VGeO₄ (I4̄); HSE06; E_form: -2.08 eV per atom
C₁₄H₁₀N₂ (P2₁/c), under an applied pressure of 1 GPa; r2SCAN+D3(BJ); atomic volume: 8.4 Å³/atom; vs experiment: C14H10N2 (P21/c) at ambient pressure: volume = 9.51 Å³/atom (296 K, diffraction)
SnTiVN₄ (Cmc2₁); HISS; atomic volume: 9.9 Å³/atom
YMnFeGe₂ (I4̄m2); HSE06; magnetic moment: 1.18 μB/atom
Y₃NbO₇ (Cmcm); r2SCAN (remark: doubtful); electron band mass: 1.91 m₀
C₁₀H₁₀Cl₄N₂Pt (C2/m); HSE06+D3(BJ); calculated smallest valence-to-conduction band gap at the same k-point: 2.001 eV
Y₃PdNiCuSi₃ (P6̄), -1.2% (0001) biaxial strain; HSE06; N(E) within ~0.2 eV of EF: 0.231 states/eV per atom; ΔE vs. the undeformed cell: 2.460 meV atom⁻¹; average in-plane normal stress (+ tensile, − compressive): -1.835 GPa
ordered In₀.₂₅Al₀.₇₅P₀.₂₅As₀.₇₅ (Pmm2), -2.4% [001] uniaxial strain, lateral dimensions fixed; AK13; calculated smallest valence-to-conduction band gap at the same k-point: 2.441 eV
Pb₃Hg₃S₂Te₄ (P3m1); r2SCAN; E_form: -0.24 eV per atom
Ba3GeO5 (P-43m); rigid-ion Morse (force field); speed of sound (longitudinal, polycrystalline): 4.168 km/s; polycrystalline transverse sound velocity: 2.202 km/s; θD from elastic constants: 270.4 K
C₅H₁₀CdN₄O₄S₂ (P2₁2₁2₁); rVV10 (remark: without LO-TO splitting); ω_max(Γ): 3441 cm-1
RbPb₂F₅ (I4/mmm); vdW-DF3-opt2; K0: 31 GPa
Pt5Co2SiGe3 (P3m1); r2SCAN; N(E) within ~0.4 eV of EF: 0.508 states/eV per atom
CaAsP (Pna21); PBEsol; atomic volume: 27.6 Å³/atom
TaPt₅ (P6̄2m); r2SCAN-L; atomic volume: 15.9 Å³/atom
Hf₆VSb₂ (P6̄2m), under an applied pressure of 6 GPa; r2SCAN; N(E) within ~0.2 eV of EF: 0.689 states/eV per atom
C12H24N2S2 (P-1); HSE06+D3; unit cell dimension a: 4.631 Å; cell length b: 6.090 Å; c: 13.97 Å; ρ_calc: 1.209 g cm⁻³; average distance from each atom to its closest neighbor: 1.125 Å
LaInSe₂ (R3m); PET-OMAD-S (machine-learned potential) (remark: without LO-TO splitting); ω_max(Γ): 161 cm-1
Ti3Co2Ni (C2/c); MACE-MPA-0 (machine-learned potential); atomic volume: 13.5 Å³/atom
Hg₃Be₂S₅ (R3m), -3% axial strain in the [0001] direction; PBEsol; hole effective mass mh* harmonically averaged over directions: 0.183 m₀; ΔE vs. the undeformed cell: 6.603 meV atom⁻¹; σ (uniaxial, tension positive): -3.287 GPa
MgZr3N4 (I4/mmm); PBEsol; atomic volume: 11.5 Å³/atom
VInSbF6 (P3), spins parallel; LDA; largest atomic spin magnetic moment: 2.281 μ_B
In₅N₄P (R3m), +2% [112̄0] uniaxial strain, lateral dimensions fixed; r2SCAN; average distance from each atom to its closest neighbor: 2.207 Å; shortest N–neighbor distance in the first coordination shell: 2.156 Å; longest N–neighbour distance in the first coordination sphere: 2.233 Å
CaPdAl₂Ge (I4mm); PBEsol; atomic volume: 18.7 Å³/atom
In3GaTeSe3 (Pm), Pm order with 33% unlike pairs; HSE06+D3(BJ) (remark: doubtful: it includes the strain energy of another functional's geometry); total energy with respect to the Pm configuration with 39% unlike-atom pairs: -2.753 meV atom⁻¹
Al₂Si₂O₇ (Fd3̄m), lattice parameters set to Sc₂Si₂O₇ values; HSEsol; calculated smallest valence-to-conduction band gap at the same k-point: 4.931 eV
ordered Li₄Sn₀.₅Ge₀.₅O₄ (Amm2), shear strain of +4.5% between the [010] and [001] directions; HSE06; calculated band gap Eg: 5.04 eV
SrGaAlS₄ (P4/nbm); PET-OMat-S (machine-learned potential) (remark: without LO-TO splitting); ω_max(Γ): 469 cm-1
ordered HfSe₁.₂₅S₀.₇₅ (Pm); vdW-DF2; atomic volume: 27.1 Å³/atom
KNa2P (Pmmn); PBEsol; calculated band gap Eg: 0.29 eV
Al₃In₃P₂As₃Sb (Pmm2); OFR2; E_form: -0.38 eV per atom
ordered Mg₀.₂Zn₀.₈Se₀.₄Te₀.₆ (R3m), +2% axial strain in the [112̄0] direction; HSE06; calculated band gap Eg: 1.52 eV